Calculated properties

r2SCAN+rVV10 gives the (100) surface of Cd2SeTe [Pmn21] (4.5 Å film) a theoretical band gap of 2.30 eV. DFT-r2SCAN predicts that substitutional Sb on the Si site in wadsleyite (dimagnesium silicate) [Imma, no. 74] (1 out of 4) has a net spin moment of the cell of 1 μB and a largest spin moment on one atom of 0.214 μB. DFT-HSE06 predicts that the (010) surface of BiInSe3 [Pnma] (6.1 Å film) has an electron affinity of 3.72 eV. mBEEF gives the (010) surface of Cu2SiS2Se [Imm2] (11.0 Å film) a theoretical smallest direct gap of 0.797 eV. DFT-r2SCAN predicts that the (001) surface of LaScO3 [P21/m] (12.8 Å film) has an ionization energy of 5.49 eV. DFT-r2SCAN gives substitutional Li on the Ni site (site 1 of 2) in Ni3Au [I4/mmm, no. 139] (x_Li = 16.7%) a density of states within about 0.4 eV of the Fermi level of 0.885 states/eV per atom, a spin polarisation near the Fermi level of -64.99 %, a net spin moment of the cell of 3.058 μB and a largest spin moment on one atom of 0.651 μB. BEEF-vdW predicts that the (110) surface of ScIrCoGa [F-43m] (10.7 Å film) has a work function of 4.30 eV. MVS gives the (100) surface of ZrCu2Si2 [I4/mmm] (11.2 Å film) a density of states within about 0.2 eV of the Fermi level of 0.416 states/eV per atom. DFT-HSE06 gives the MgZr2In (1 0 0) surface [I4/mmm, no. 139] (8.7 Å thin film) a theoretical band gap of 0.00 eV. DFT-PBEsol predicts that a (11-20)-oriented slab of HfAgZn (thickness ≈ 9 Å, In substituted for the outermost Ag) has a work function of 4.39 eV. DFT-PBEsol predicts that substitutional Ti on the vanadium site (6-fold site) in V3Mo3B4 [C2, no. 5] (1 out of 9) has a substitution energy of -0.37 eV. r2SCAN+D3(BJ)-ATM predicts that substitutional Lu on the Ta site in anti-CdI2-type ditantalum carbide (1 out of 18) has a substitution energy of 1.16 eV. DFT-r2SCAN gives substitutional Ti on the Zr site (site 3 of 3) in ordered Hf0.375Zr0.625N [R-3m, no. 166] (1 out of 10) a density of states within about 0.4 eV of the Fermi level of 0.316 states/eV per atom. DFT-PBEsol gives the (0001) surface of SmOF (samarium oxide fluoride) [R-3m, no. 166] (12.8 Å thin film) a mean distance to the nearest neighbour of 2.348 Å, a distance between the film's outermost nuclei of 11.04 Å and a shortest distance between two atoms of 2.280 Å. DFT-r2SCAN gives TaRh2Ga [P4/mmm, no. 123] a theoretical band gap of 0.00 eV. DFT-r2SCAN predicts that Sc2Ag2HfZrS8 [C2/m, no. 12] has a theoretical band gap of 0.88 eV. DFT-r2SCAN predicts that Fe4TiSi3 [P4/mmm, no. 123] has a lattice constant a of 3.924 Å and a lattice constant c of 5.551 Å. DFT-PBEsol gives the Pb3SnS4 (0 1 0) surface [C2/m, no. 12] (8.3 Å thin film) an electron affinity of 3.43 eV. DFT-r2SCAN gives the HfFeGe (1 0 0) surface [I4/mmm, no. 139] (5.6 Å thin film) (remark: doubtful) a work function of 4.39 eV. DFT-HSE06 predicts that substitutional S on the O site (2-fold site) in BaFe2B2O7 [R32, no. 155] (1 out of 28) (remark: not the ground state; doubtful: it includes the strain energy of another functional's geometry) has a substitution energy of 2.13 eV. Measurements on BeGeN2 (Pmc21) find a band gap of 4.9 eV (powder, diffuse reflectance). HISS+SOC predicts that BeGeN2 [Pna21] has a theoretical smallest direct gap of 6.048 eV. HSE06+D3(BJ) gives Te substituting for S (site 2 of 3) in W2S3Se [P1] (1 in 18) a theoretical widest gap near the Fermi level of 1.313 eV and a theoretical gap between filled and empty levels of 1.313 eV. MVS predicts that substitutional Mo on the Ti site (site 3 of 3) in Ti3W3Al2C4 [P3m1, no. 156] (x_Mo = 16.7%) has a density of states within about 0.4 eV of the Fermi level of 0.455 states/eV per atom. DFT-PBEsol gives the NaCl-type neptunium monosulfide (0 0 1) surface (5.4 Å thin film) a mean distance to the nearest neighbour of 2.725 Å, a distance between the film's outermost nuclei of 3.130 Å and a shortest distance between two atoms of 2.725 Å. HISS predicts that the SrIrNiSb2 (1 0 0) surface [P4/nmm, no. 129] (6.8 Å thin film) has a density of states within about 0.2 eV of the Fermi level of 0.538 states/eV per atom. DFT-PBEsol gives the CsK2At3 (10-10) surface [P-3m1, no. 164] (9.0 Å thin film) an ionization energy of 4.53 eV. r2SCAN+SOC gives the BaPdAs (11-20) surface [P-6m2, no. 187] (10.8 Å thin film) a density of states within about 0.2 eV of the Fermi level of 0.754 states/eV per atom. DFT-HSE06 gives the (100) surface of CsLiCdTe2 [I-4m2] (9.2 Å film) a theoretical smallest direct gap of 2.631 eV. Experiment gives MnAl (τ, P4/mmm) an ordered moment of 1.94 μB (for Mn). DFT-PBEsol gives τ-manganese aluminum [P4/mmm, no. 123] a density of states within about 0.4 eV of the Fermi level of 0.594 states/eV per atom, a spin polarisation near the Fermi level of -40.07 % and a largest spin moment on one atom of 2.295 μB. DFT-r2SCAN predicts that Ti2Pd3Au4 [C2/m, no. 12] has a mean distance from Ti to its 12 nearest neighbours of 2.820 Å. DFT-r2SCAN predicts that substitutional Ge on the B site (next to 4 As) in B4PAs2Sb [R3m, no. 160] (1 out of 16) has a lattice constant a of 3.471 Å, a lattice constant c of 33.94 Å, a mean distance from the doped site to its 4 nearest neighbours of 2.331 Å and a change in volume per atom of 3.529 %. DFT-PBEsol gives PdSn4 [C2/m, no. 12] a lattice constant a of 9.155 Å, a lattice constant b of 9.130 Å and a lattice constant c of 5.624 Å.